formula	symmetry	case	functional	result	experiment
Ge$_{2}$PbSi	Pmn2$_{1}$	$\mathrm{Bi_{Pb}}$ center, 12.5% Bi	DFT (PBE)	density of states within about 0.4 eV of the Fermi level 0.191 states/eV per atom	-
Ti	Fm-3m	-	MACE-MPA-0 (machine-learned potential)	volume 17.4 Å³/atom	Ti (P63/mmc): volume = 17.64 Å³/atom (diffraction)